Computed values

When GaAlS3 (#11) is calculated with r2SCAN+rVV10, the average volume per atom is 20.9 Å³ per atom. When garnet Li3Nd3W2O12 is calculated with r2SCAN, the average volume per atom is 12.2 Å³ per atom. When MgCu2In2 (P-3m1) is calculated with r2SCAN, the average volume per atom is 18.2 Å³ per atom. We ran r2SCAN on Ba5Pd2Ga (#140) and found that its average volume per atom is 36.9 Å³ per atom. When Dy2Au2Sn (#136) is calculated with r2SCAN, the average volume per atom is 23.1 Å³ per atom. We ran r2SCAN on Zr3CSbN (#164) and found that its average volume per atom is 15.9 Å³ per atom. When MnTe2 (R-3m) is calculated with r2SCAN+rVV10, the average volume per atom is 28.9 Å³ per atom. In the lab, MnTe2 (Pa-3) shows a volume of 27.89 Å³/atom (diffraction). We ran r2SCAN on Zr10Ga6N (P-31m) and found that its average volume per atom is 19.0 Å³ per atom. When BaLaAl2Ge2 (#164) is calculated with r2SCAN, the average volume per atom is 25.9 Å³ per atom. When Ce2NdTb3N6 (#12) is calculated with r2SCAN, the average volume per atom is 15.7 Å³ per atom. We ran r2SCAN on Y3InS6 (#36) and found that its average volume per atom is 23.7 Å³ per atom. When Cs2LiPS4 (#2) is calculated with r2SCAN+rVV10, the average volume per atom is 27.8 Å³ per atom. We ran r2SCAN on Zr3Ti2Zn3 (#71) and found that its average volume per atom is 18.2 Å³ per atom. When Na3OsO4 (#13) is calculated with r2SCAN, the average volume per atom is 11.7 Å³ per atom. When MnSn2Te4 (C2/m) is calculated with r2SCAN+rVV10, the average volume per atom is 30.0 Å³ per atom. We ran r2SCAN+rVV10 on MgHgI2 (#166) and found that its average volume per atom is 40.1 Å³ per atom.